CoBr2 (P-3m1): theory against experiment

Lattice constant c: calculated: HSE06 hybrid DFT 6.95 Å; DFT-LDA 5.611 Å; GGA-PBE 6.989 Å; PBE0 6.962 Å; vdW-DF2 6.198 Å; MS2 6.476 Å; RPBE 7.741 Å; PBE+U 7.127 Å; HSEsol 6.41 Å; rev-vdW-DF2 6.053 Å; vdW-DF3-opt2 5.947 Å; r²SCAN+D4 6.138 Å; r2SCAN meta-GGA 6.389 Å; BEEF-vdW 6.434 Å | expt.: 6.12 Å (hexagonal, 298 K); 6.169 Å (CdI2 type); 6.132 Å (hexagonal)
Cohesive energy: calculated: r2SCAN meta-GGA 3.11 eV/atom; r²SCAN+rVV10 3.28 eV/atom | expt.: 2.99 eV per atom (heats of formation)
Density: calculated: r²SCAN+rVV10 5 g/cm³; r2SCAN meta-GGA 4.71 g/cm³; rev-vdW-DF2 5.106 g/cm³; rVV10 4.913 g/cm³; r²SCAN+U+rVV10 4.9 g/cm³ | expt.: 4.849 g/cm³ (C6); 4.909 g/cm³ (hexagonal, 298 K)
Bulk modulus: calculated: PBE0, Reuss's bound, as under hydrostatic pressure 2.14 GPa; BEEF-vdW 16.9 GPa; GGA-PBEsol 15 GPa; rVV10 27.2 GPa; PBE0 9.95 GPa; optB88-vdW, Reuss's bound, as under hydrostatic pressure 23 GPa; r2SCAN meta-GGA 17.1 GPa; HSEsol, Reuss's bound, as under hydrostatic pressure 5.99 GPa; rVV10, Reuss's bound, as under hydrostatic pressure 24.5 GPa; optB86b-vdW 24.9 GPa; DFT-LDA 32 GPa; vdW-DF-cx 23.1 GPa; BEEF-vdW, Reuss's bound, as under hydrostatic pressure 13.4 GPa; r²SCAN+D4 23.2 GPa | expt.: 24.9 GPa
Curie-Weiss temperature: calculated: r²SCAN+U+rVV10 4.6 K | expt.: -20 K (powder)
Formation energy: calculated: GGA-PBE -0.313 eV/atom; PBE+U -0.563 eV/atom; GGA-PBEsol -0.267 eV/atom; DFT-LDA -0.231 eV/atom; optB88-vdW -0.335 eV/atom; PET-OMATPES (a learned potential that was trained on r²SCAN), at its own relaxed structure and not DFT's -0.671 eV/atom; PBE0 -0.989 eV/atom; BEEF-vdW, with its ensemble's spread -0.362 eV/atom; r2SCAN meta-GGA -0.653 eV/atom; HSE06 hybrid DFT -0.98 eV/atom; RPBE -0.328 eV/atom; BEEF-vdW -0.362 eV/atom; optB86b-vdW -0.284 eV/atom; r²SCANh -0.876 eV/atom | expt.: -220.9 kJ/mol, or -0.7632 eV/atom (formation enthalpy, C6, 298 K); -52.8 kcal/mol, or -0.763 eV/atom (formation enthalpy, 298 K); -215.7 kJ/mol, or -0.7452 eV/atom (formation enthalpy, hexagonal, 298 K)
Lattice constant a: calculated: RPBE 3.834 Å; DFT-LDA 3.535 Å; optB88-vdW 3.73 Å; r2SCAN meta-GGA 3.746 Å; BEEF-vdW 3.81 Å; vdW-DF2 3.893 Å; r²SCANh 3.754 Å; vdW-DF-cx 3.654 Å; MS2 3.747 Å; HSE06 hybrid DFT 3.772 Å; GGA-PBE 3.763 Å; vdW-DF3-opt2 3.679 Å; HSEsol 3.712 Å; PBE0 3.77 Å | expt.: 3.728 Å (CdI2 type); 3.69 Å